Calculated properties

HfSn3O8 [P2] was studied in GGA-PBEsol, where its V/N equals 12.0 Å³ per atom.

Within HSE, Fr9Bi2Sb [Immm] is found to have a V/N of 54.8 Å³ per atom.

Ta12FeOsRu2 [Cm] was studied in r2SCAN+rVV10, where its V/N equals 16.4 Å³ per atom.

In the lab, RbTbS2 (R-3m) shows a volume of 27.48 Å³/atom (293 K, diffraction). RbTbS2 [R-3m] was studied in MACE-MPA-0+D3(BJ) (machine-learned potential), where its V/N equals 26.9 Å³ per atom.

Within GGA-PBEsol, HfPd2Au6 [C2/m] is found to have a V/N of 16.7 Å³ per atom.

Within GGA-PBEsol, Hf2NbIr9 [P-3m1] is found to have a V/N of 14.9 Å³ per atom.

Within GGA-PBEsol, Hf3VAl2C2 [P3m1] is found to have a V/N of 15.1 Å³ per atom.

Ge3Pb5 [Fmm2] was studied in r²SCAN, where its V/N equals 34.2 Å³ per atom.

MgHg2Zn2Te5 [Imm2] was studied in HSE, where its V/N equals 32.4 Å³ per atom.

Measurements on ZrW2O8 (P213) find a volume of 17.44 Å³/atom (diffraction). ZrW2O8 [C2/c] was studied in r²SCAN, where its V/N equals 12.9 Å³ per atom.

Within r²SCAN, Lu3Ru2Ni [P4/mmm] is found to have a V/N of 18.0 Å³ per atom.

K3F2Br [Immm] was studied in WC, where its V/N equals 25.0 Å³ per atom.

Within MS1, K2YScTe8 [P422] is found to have a V/N of 33.9 Å³ per atom.

Within GFN1-xTB (tight binding), Si4CSn3 [Pmm2] is found to have a V/N of 21.4 Å³ per atom.

Mg3Y2Lu2Co2 [P2/m] was studied in GGA-PBEsol, where its V/N equals 22.4 Å³ per atom.

HfCoSi [Pnma] was studied in vdW-DF2, where its V/N equals 15.2 Å³ per atom.

Within GGA-PBEsol, Zr6VNiO2 [Amm2] is found to have a V/N of 16.0 Å³ per atom.

Mg2AuAg [Fm-3m] was studied in SevenNet-l3i5 (machine-learned potential), where its V/N equals 18.2 Å³ per atom.

Sc3Ir2In3 [P-62m] was studied in r²SCAN, where its V/N equals 19.8 Å³ per atom.

Within GGA-PBEsol, MgZn3S2Te2 [Cm] is found to have a V/N of 24.5 Å³ per atom.

Within PET-OMAD-S (machine-learned potential), IrAu2Zn5 [Fmmm] is found to have a V/N of 14.4 Å³ per atom.

K2LiRhH6 [Fm-3m] was studied in GGA-PBEsol, where its V/N equals 11.6 Å³ per atom.

In experiments on MgSiO3 (Pbca), the volume is 10.40 Å³/atom (diffraction). Within MACE-MPA-0 (machine-learned potential), MgSiO3 post-perovskite [Cmcm] is found to have a V/N of 8.4 Å³ per atom.

Within MACE-MPA-0 (machine-learned potential), La2NiGa6 [Fm-3m] is found to have a V/N of 20.0 Å³ per atom.

Mg2Pt5As2 [P4/mmm] was studied in DFT-LDA, where its V/N equals 16.3 Å³ per atom.

Cs2AlGaC4O12 [P-1] was studied in MACE-MPA-0 (machine-learned potential), where its V/N equals 14.0 Å³ per atom.

Ge5Sb3 [Pm-3m] was studied in PET-OMat-S (machine-learned potential), where its V/N equals 23.5 Å³ per atom.

InGaTe3 [C2] was studied in MACE-MPA-0 (machine-learned potential), where its V/N equals 35.1 Å³ per atom.

RbLiZnO2 [I-4m2] was studied in r2SCAN+D3(BJ), where its V/N equals 13.7 Å³ per atom.

RuCu8 [I4/mmm] was studied in r²SCAN, where its V/N equals 11.8 Å³ per atom.

In5GaP4Sb2 [Cm] was studied in MACE-MPA-0 (machine-learned potential), where its V/N equals 28.5 Å³ per atom.

SrNiSi2 [P21/m] was studied in HSE, where its V/N equals 18.1 Å³ per atom.